Computed values

formula; space group; case; measured; functional; remark; largest spin moment on one atom [μB]
MnAl2Te4; Fmm2; -2.4% biaxial strain in the (001) plane; -; GGA-PBE; -; 4.567
potassium barium chromium arsenide K5BaCrAs4; Cc; -; -; GGA-PBE; -; 1.400
cubic lanthanum cobaltite; Pm-3m; -; -; PW91; doubtful; 1.403
lithium titanium chromium oxide Li3Ti4Cr2O13; C2/m; -; -; r²SCAN; -; 2.490
chromium sulfide bromide; Pmmn; -; ordered moment = 3.09 μB (orthorhombic FeOCl-type, for Cr, 1.8 K, neutron powder diffraction); GGA-PBEsol; -; 2.735
Ta4Fe2C; Fd-3m; -; -; GGA-PBE; -; 1.300
magnesium chromium oxide Mg3Cr2O7; Cmcm; -; -; PBE+U; -; 2.210
mercury iron aluminum selenide HgFeAl4Se8; F-43m; -; -; GGA-PBE; -; 3.336
Rb2LiMoF6; Fm-3m; -; -; r²SCAN; -; 2.497
titanium vanadium oxide Ti3VO8; P63mc; -; -; r²SCAN; -; 0.910
sodium silver iron oxide Na2AgFeO3; P21/c; -; -; r²SCAN; -; 3.920
Pr2O3; P-3m1; -; -; HSE03; -; 1.892
Mg6Ni3Cu2Zn2; I-43m; -; -; GGA-PBE; -; 0.000
Nb4CrCN4; R3m; -; -; HSE; -; 2.422
chromium(III) chloride; P3212; -; ordered moment = 2.82 μB (for Cr, 4.2 K); r2SCAN+rVV10; -; 2.700
strontium vanadium aluminum oxide Sr2VAl3O8; P21; -; -; PBE+U; -; 1.860